Compound; Symmetry; Case; lab value; Theory; Remark; Calculated direct gap E_g,dir [eV]
Ga4AlN3P2; C2; (100) surface, 7.7 Å film; -; HSE06; doubtful: the cells may differ in a second way, such as a distortion that only some of them made, so their differences needn't come from the stated change; 1.623
In2Ga2AlAs5; I-4m2; -; -; HSE06; -; 1.050
monoclinic Sb2SeTe2; No. 12; freestanding sheet, number of layers: 1; bulk Sb2SeTe2 (alloy, R-3m): band gap = 0.42 eV (98 K, FTIR); LDA; -; 0.855
NaHgPS4; I-4; (100) surface, 12.7 Å film; -; HISS; doubtful: the cells may differ in a second way, such as a distortion that only some of them made, so their differences needn't come from the stated change; 3.840
LiTlSe2; I-42d; (110) surface, 6.3 Å film; -; HSE06; -; 2.137
orthorhombic CsSnF3; No. 62; -; -; HLE16; doubtful: this method may have relaxed the cell to another structure than the given one; 4.961
orthorhombic GaAlAsSb(010) surface; No. 25; d_slab = 18.8 Å; -; WC; -; 0.801
monoclinic AuGaS2; No. 9; -; -; HSE06; -; 2.819